## TlMn2F6 (Fm-3m)
r2SCAN results
site magnetic moment (max.): 3.85 μB
saturation magnetization: 0.79 T
abs(P(E_F)): 100 %
energy advantage of parallel spin alignment over the best alternative arrangement: 56 meV per magnetic atom

## RbCrBrCl2 (Ibam)
r2SCAN+U+rVV10 results
magnetic moment: 0.80 Bohr magnetons per atom

## CaSiP (Cmcm)
r2SCAN results
volumetric mass density: 2.40 g cm⁻³
energy above the convex hull of competing phases: 180 meV atom⁻¹
cohesive energy per atom: 4.12 eV per atom
DOS at the Fermi level: 0.20 per eV per atom

## PbBiO2F (Pmn21)
r2SCAN results
volumetric mass density: 8.83 g cm⁻³
energy above the convex hull of competing phases: 10 meV atom⁻¹
cohesive energy per atom: 3.99 eV per atom

## LiTiF4 (I41/a)
r2SCAN results
formation energy: -3.48 eV per atom

## RbSrBi (P63/mmc)
r2SCAN results
formation energy: -0.84 eV per atom

## ZnMn2GeN4 (I-42m)
r2SCAN results
formation energy: -0.29 eV per atom

## IrNb3S6 (P6322)
r2SCAN results
volume: 17.3 Å³/atom

## Hf6Ta2Ni2Al9 (P-6m2)
r2SCAN results
magnetic moment: 0.11 Bohr magnetons per atom

## Eu2UP3 (Immm)
r2SCAN results
volume: 24.9 Å³/atom

## Ni2PtP6 (P21/c)
r2SCAN results
formation energy: -0.54 eV per atom

## potassium tetrafluoroferrate(III) (Pnma)
r2SCAN+U+rVV10 results
volume: 14.7 Å³/atom
observed: KFeF4 (Pmn21): volume = 15.11 Å³/atom (diffraction)

## L21 Co2ZnGe
PBE results
magnetic moment: 0.00 Bohr magnetons per atom

## K2AuI (Fm-3m)
r2SCAN+rVV10 results
volumetric mass density: 4.94 g cm⁻³
energy above the convex hull of competing phases: 66 meV atom⁻¹
cohesive energy per atom: 2.69 eV per atom

## Li3Fe3GeAs2 (P-62m)
r2SCAN results
computed VBM–CBM gap: 0.00 eV

## Ca3SbP (Pm-3m)
r2SCAN+rVV10 results
volumetric mass density: 2.95 g cm⁻³
energy above the convex hull of competing phases: 123 meV atom⁻¹
cohesive energy per atom: 3.76 eV per atom

## CsCd4As3 (R-3m)
r2SCAN+rVV10 results
volume: 27.7 Å³/atom
observed: CsCd4As3 (P4/mmm): volume = 27.29 Å³/atom (200 K, diffraction)

## Rb2UPoO6 (Fm-3m)
HSE06 results
computed minimum direct band gap: 3.04 eV

## EuFe2P2 (I4/mmm)
PBE results
magnetic moment: 1.36 Bohr magnetons per atom
observed: net moment = 1.34 μB/atom (roughly, at 2 K, by magnetisation, on a polycrystal)

## KRhSe2 (R-3m)
r2SCAN+rVV10 results
magnetic moment: 0.00 Bohr magnetons per atom

## Mg2V2O5(OH)3 (P1)
r2SCAN+D3 results
volumetric mass density: 3.61 g cm⁻³
energy above the convex hull of competing phases: 42 meV atom⁻¹

## La2CdSe4 (I-42d)
HSE06+D3 results
formation energy: -1.83 eV per atom

## PbI2 (P63mc)
PBE results
magnetic moment: 0.00 Bohr magnetons per atom

## Li2TcCl6 (P-31c)
r2SCAN results
volume: 21.2 Å³/atom

## CsNa2Bi (Pmmn)
r2SCAN+rVV10 results
formation energy: -0.51 eV per atom

## Sr2TaVO6 (C2/m)
PBE results
magnetic moment: 0.00 Bohr magnetons per atom

## Co7Zn (Im-3m)
r2SCAN results
formation energy: 0.01 eV per atom

## NaNd2RuO6 (P21/c)
r2SCAN results
remark: 4f moments left out
magnetic moment: 0.00 Bohr magnetons per atom

## Ce2RhIn8 (P4/mmm)
PBE results
bulk modulus K: 61 GPa
observed: bulk modulus = 71.4 GPa (tetragonal Ho2CoGa8 type, powder, 295 K, high-pressure x-ray diffraction)

## ThCN (C2/c)
r2SCAN results
formation energy: -1.14 eV per atom

## CuRhSe2 (R3m)
r2SCAN results
magnetic moment: 0.00 Bohr magnetons per atom

## KTcCuH9 (Amm2)
r2SCAN results
volume: 9.3 Å³/atom